DFT results

When otavite (cadmium(II) carbonate) is calculated with AM05, the calculated minimum vertical band gap is 3.776 eV. When Pb$_{5}$Pt$_{2}$ (R-3m, no. 166) is calculated with r²SCAN, the elastic stiffness coefficient c$_{33}$ is 72.29 GPa, the elastic stiffness coefficient c$_{44}$ is 23.44 GPa, the ν (Hill average) is 0.393, the polycrystalline longitudinal sound velocity is 2.640 km s⁻¹, the S-wave velocity of the polycrystalline material is 1.111 km s⁻¹ and the Debye temperature from elastic constants is 124.7 K. When V6Al2C (Immm) is calculated with MS1, the density of states N(E) averaged over approximately E$_{F}$ ± 0.2 eV is 0.566 states/eV per atom. We ran r2SCAN+rVV10 on Ga$_{4}$InN$_{5}$ (Cm, no. 8) (at 1.5 GPa) and found that its calculated minimum vertical band gap is 1.399 eV. In the lab, In0.20Ga0.80N (alloy, P63mc) shows a band gap of 2.4 eV (film, 298 K, n-type, corrected for Fermi energy using interpolated electron mass, resonant Raman scattering). When AlGa$_{5}$As$_{4}$Sb$_{2}$ (P3m1, no. 156) (+2.4% biaxial strain in the (0001) plane, other dimensions held) is calculated with r²SCAN, the energy relative to the unstrained structure is 13.16 meV atom⁻¹ and the average in-plane stress (σ$_{xx}$ + σ$_{yy}$)/2 (tensile > 0) is 3.500 GPa. When AlGa$_{4}$In$_{3}$N$_{8}$ (Pm, no. 6) is calculated with HSE, the calculated minimum vertical band gap is 1.927 eV and the median ħω of optical transitions is 8.013 eV. We ran BLYP on Zn$_{2}$KCsAs$_{2}$ (P-3m1, no. 164) and found that its bulk modulus K is 30 GPa. When PtTi$_{2}$Se$_{6}$ (C2/m, no. 12) (at 4.5 GPa) is calculated with vdW-DF-C09, the volume is 20.1 Å³ per atom. When IrCo$_{2}$Nb (Fm-3m, no. 225) is calculated with LAK, the E$_{form}$ is -0.20 eV per atom. When Cs$_{2}$GeCl$_{5}$Br (I4mm, no. 107) (-1.5% uniaxial strain along [001]) is calculated with HSE, the effective mass of electrons is 0.64 m₀. We ran PET-OMat-S (machine-learned potential) on Rb2TeSeS4 (P1) (-2.4% uniaxial strain along [001]) and found that its volume is 32.9 Å³ per atom. We ran r2SCANh on ZnHg$_{3}$STe$_{3}$ (R3m, no. 160) and found that its calculated minimum vertical band gap is 0.536 eV. We ran r²SCAN on Mn$_{6}$LuSe$_{8}$ (Fm-3m, no. 225) (remark: not the ground state) and found that its density of states N(E) averaged over approximately E$_{F}$ ± 0.4 eV is 0.234 states/eV per atom, its spin polarisation near the Fermi level is 36.42 % and its maximum spin magnetic moment on a single atom is 4.471 μB. When AlRuCo (P3m1, no. 156) is calculated with HSE, the density of states N(E) averaged over approximately E$_{F}$ ± 0.2 eV is 0.393 states/eV per atom, the spin polarisation near the Fermi level is -13.24 % and the maximum spin magnetic moment on a single atom is 2.434 μB. We ran r²SCAN on B$_{2}$Al$_{5}$As$_{4}$Bi$_{3}$ (R3m, no. 160) (at 2 GPa) and found that its lattice parameter a is 4.004 angstrom, its cell length c is 69.94 angstrom, its mass density is 5.557 g cm⁻³, its average nearest-neighbour interatomic distance is 2.409 angstrom, its smallest first-neighbour distance of boron is 2.349 angstrom and its longest B bond length in the first coordination shell is 2.435 angstrom. We ran DFT-LDA on Ga$_{2}$Sb$_{4}$N$_{3}$P$_{3}$ (P3m1, no. 156) and found that its density of states N(E) averaged over approximately E$_{F}$ ± 0.4 eV is 0.366 states/eV per atom. We ran GGA-PBEsol on Pt3In (I4/mmm) (+0.8% uniaxial strain along [110]) and found that its volume is 16.1 Å³ per atom. Experiment gives unstrained Pt3In (Pm-3m) a volume of 15.86 Å³/atom (diffraction). When kagome iron monogermanide (+2.4% uniaxial strain along [11-20]) is calculated with DFT-LDA, the calculated VBM–CBM gap is 0.00 eV. In the lab, unstrained FeGe (hexagonal kagome (CoSn type), P6/mmm) shows a band gap of 0 eV (metallic, no gap). We ran r²SCAN on Mn3ZnSeTe3 (P3m1) and found that its volume is 29.7 Å³ per atom. We ran HSE on Rb$_{2}$SeCl$_{6}$ (Fm-3m, no. 225) and found that its bulk modulus K is 12 GPa. When CuCsF$_{6}$ (R-3, no. 148) is calculated with GGA-PBEsol (remark: doubtful), the effective mass of electrons is 2.93 m₀. When Ni$_{4}$CoY$_{2}$Si$_{3}$ (P-4m2, no. 115) is calculated with GGA-PBEsol, the lattice parameter a is 3.894 angstrom, the cell length c is 9.474 angstrom, the mass density is 6.424 g cm⁻³, the average nearest-neighbour interatomic distance is 2.428 angstrom, the smallest first-neighbour distance of silicon is 2.284 angstrom and the longest Si bond length in the first coordination shell is 2.303 angstrom. When InRbP (C2/m, no. 12) is calculated with DFT-LDA, the calculated minimum vertical band gap is 0.688 eV. We ran optB88-vdW on U3RuRh2Sn3 (P-6) (ε_biax = +0.5% in the (0001) plane) and found that its density of states N(E) averaged over approximately E$_{F}$ ± 0.2 eV is 1.602 states/eV per atom, its spin polarisation near the Fermi level is 83.84 % and its maximum spin magnetic moment on a single atom is 1.876 μB. When GaK$_{2}$H$_{5}$ (P4/mmm, no. 123) is calculated with GGA-PBEsol, the Debye temperature from elastic constants is 358.5 K. We ran rVV10 on C$_{29}$H$_{23}$OP (Cc, no. 9) (at 1 GPa) and found that its lowest optical phonon frequency at Γ (imaginary shown as negative) is 33.85 cm⁻¹. We ran N12 on La2PtAs2 (P63/mmc) (+1.5% biaxial strain in the (0001) plane) and found that its density of states N(E) averaged over approximately E$_{F}$ ± 0.2 eV is 0.145 states/eV per atom, its energy relative to the unstrained structure is 5.797 meV atom⁻¹ and its average in-plane stress (σ$_{xx}$ + σ$_{yy}$)/2 (tensile > 0) is 2.604 GPa. We ran optB86b-vdW on K2CAs2 (C2/m) and found that its volume is 30.5 Å³ per atom. When NaCsBr$_{2}$ (P4/nmm, no. 129) (+0.75% biaxial strain in the (001) plane) is calculated with HSE, the lattice strain perpendicular to the (001) planes is -0.273 %. When lithium aluminum diselenide (Cm, no. 8) is calculated with HSE, the strong-absorption edge at α = 10 × 10⁴ cm⁻¹ is 4.118 eV, the reflectivity at 589 nm is 15.27 %, the index of refraction n for 589 nm light is 2.282, the Im(ñ) at 589 nm is 0.026, the index of refraction n for 193 nm light is 2.340 and the Im(ñ) at 193 nm is 1.627. When AlPb$_{3}$La$_{12}$ (P4/mmm, no. 123) is calculated with GGA-PBEsol, the E$_{form}$ is -0.37 eV per atom. We ran r2SCAN+D3(BJ) on As$_{2}$SO$_{2}$ (C2, no. 5) and found that its calculated minimum vertical band gap is 3.089 eV.